Simulation summary

crystal; space group; system; functional; remark; result; experiment
Ca2Mg2(CN2)N2; Pnma; -; HSE06 hybrid DFT; without LO-TO splitting; highest zone-center phonon 2149 cm-1; -
BP3O6N2; C2; -; r2SCAN meta-GGA; -; bulk modulus 60 GPa; -
CaYbSe2; R-3m; -; HSE06 hybrid DFT; -; calculated band gap 1.6 eV; -
stannite Ag2ZnSiSe4; -; temperature: 600, bands: hse06, carriers: holes, doping: 19; phonons at Γ and the response to a field (r2SCAN); -; "static permittivity, as AMSET was given it 10.0; polar phonon's effective energy 25 meV"; -
Li2MgTa2Nb2O8; P2/m; -; r2SCAN meta-GGA; -; magnetic moment 0.0 μB/atom; -
Cs2GaAlSe4; C2; -; HSE06 hybrid DFT; -; calculated least direct gap 3.57 eV; -
rock-salt aluminum nitride; -; -; a symmetry test for piezoelectricity; -; "largest harvesting figure e31,f²/ε 0.0 GPa; hydrostatic piezoelectric coefficient 0.0 pC/N; largest piezoelectric shear coefficient 0.0 pC/N; largest coupling of a shear thickness vibration 0.0 %"; -
InGa3BiSb3; R3m; -; r2SCAN meta-GGA; -; volume 31 Å³/atom; -
Sc8O6N; Fm-3m; -; r2SCAN meta-GGA; -; magnetic moment 0.0 μB/atom; -
YAlTeO6; P312; -; r2SCAN meta-GGA; -; formation energy -2.6 eV/atom; -
magnesium antimonide; I-42d; -; r2SCAN+rVV10; -; "shear modulus 22 GPa; Young's modulus 57 GPa"; Mg3Sb2 (P-3m1): shear modulus = 15.7 GPa (resonant ultrasound spectroscopy), Young's modulus = 41 GPa (approximate value)
V2CrMnSi; R3m; (11-20) surface; r2SCAN meta-GGA; -; work function 4.6 eV; -
ErTi2Pt9; P4/mmm; -; r2SCAN meta-GGA; -; "product of λ and the phonons' mean square energy 35 meV²; logarithmic mean energy of the phonons that couple in r2SCAN 12.9 meV"; -
Ba6PtGeP; C2; (101) slab; r2SCAN meta-GGA; perhaps lowered by a distortion; surface energy 0.3 J/m2; -
Cs2Cu2GeTe4; Ibam; -; r2SCAN meta-GGA; -; volume 34 Å³/atom; -
molybdenum trioxide; Pmc21; -; r2SCAN+rVV10; -; calculated band gap 1.9 eV; MoO3 (Pnma): band gap = 2.8 eV (powder, diffuse reflectance)
kyanite (Al2SiO5); -; temperature: 300; HSE06 hybrid DFT; -; lattice thermal conductivity along c at 300 K by the Boltzmann equation in HSE06 23.04 W/(m K); thermal conductivity = 17.4 W/(m K) (kyanite, polycrystal, 298 K)
BaCu2O4; P4/mnc; (100) slab; r2SCAN+rVV10; -; surface energy 0.5 J/m2; -
CsGaP2; P21/c; -; HSE06 hybrid DFT; -; calculated band gap 2.5 eV; -
NiAg5Al2; P4/mmm; (104) slab, no spin; r2SCAN meta-GGA; -; surface energy 1.1 J/m2; -
Cs2AgNbTe4; Fddd; temperature: 300; HSE06 hybrid DFT; -; lattice thermal conductivity along c at 300 K by the Boltzmann equation in HSE06 0.14 W/(m K); -
ZnGeAs2; P-42c; -; r2SCAN meta-GGA; without scattering by electrons; "lattice thermal conductivity along a at 300 K by the Boltzmann equation in r2SCAN 19.43 W/(m K); lattice thermal conductivity along b at 300 K by the Boltzmann equation in r2SCAN 19.43 W/(m K); lattice thermal conductivity along c at 300 K by the Boltzmann equation in r2SCAN 20.30 W/(m K); mean lattice thermal conductivity with one isotope of each element at 300 K by the Boltzmann equation in r2SCAN 20.40 W/(m K); lattice thermal conductivity in its best direction at 300 K by the Boltzmann equation in r2SCAN 20.30 W/(m K)"; ZnGeAs2 (I-42d): thermal conductivity = 0.11 W/(cm K), or 11 W/(m K) (300 K)
Li2AuTaTe4; Pma2; -; r2SCAN meta-GGA; -; lattice thermal conductivity in its best direction at 300 K by the Boltzmann equation in r2SCAN 1.13 W/(m K); -
MnTiGeO5; Pnnm; -; r2SCAN+U; -; "density 3.93 g/cm³; energy above competing phases 74 meV/atom"; -